First-principles data

1. rhombohedral Br6In2KLa in R3: PET-OMat-S (machine-learned potential) incompressibility 11 GPa
2. orthorhombic N4NbSc3 in Cmmm: r²SCAN ΔE_f -1.99 eV per atom
3. Ta5Nb in Cmmm: HSE12s lowest zone-centre optic mode frequency (negative when imaginary) 73.95 1/cm
4. cubic HgMg3Se4 in P-43m: GGA-PBEsol static relative permittivity 9.8
5. monoclinic Al3As4BGa2N2 in Cm: HSE calculated VBM–CBM gap 0.00 eV
6. monoclinic MoTe6V2 in C2/m: r²SCAN+SOC DOS within ~0.4 eV of E_F 0.466 states/eV per atom
7. orthorhombic AuMgRbSe2 in Cmme: PET-OMAD-S (machine-learned potential) atomic volume 27.4 A^3/atom
8. orthorhombic Al5CoTa2 in Cmmm: PET-OMat-S (machine-learned potential) (remark: not the ground state) incompressibility 130 GPa
9. tetragonal CuIrRu in P4/nmm: r²SCAN electron-phonon resistivity at 300 K 15.8 micro-ohm cm
10. tetragonal Cs3O4Re in I-42m: r²SCAN+D3(BJ) (remark: doubtful) electron band mass 1.85 m0
11. trigonal In2MgRh3 in P-3m1: MACE-MPA-0 (machine-learned potential) lowest zone-centre optic mode frequency (negative when imaginary) 108.6 1/cm
12. ZnSc4P4S in R3m: GGA-PBEsol hole effective mass (harmonic mean over directions) 2.345 m0, polycrystalline shear modulus in the Voigt-Reuss-Hill approximation 6.08 GPa, polycrystalline Young's modulus (Hill) 17.70 GPa, elastic tensor component C11 76.33 GPa, elastic tensor component C12 52.78 GPa
13. cubic Ba2CdH6 in Fm-3m: optB88-vdW calculated VBM–CBM gap 1.78 eV
14. NaCl-type gallium monotelluride, -3% [111] uniaxial strain, lateral dimensions fixed: HISS+SOC lowest zone-centre optic mode frequency (negative when imaginary) 70.92 1/cm
15. orthorhombic caesium lead bromide (CsPbBr3) in Cmcm: r²SCAN+SOC atomic volume 38.8 A^3/atom [measured: CsPbBr3 (Pnma): volume = 39.83 Å³/atom (diffraction)]
16. hexagonal Al6Ge2Rh in P-62m: HSE DOS within ~0.2 eV of E_F 0.157 states/eV per atom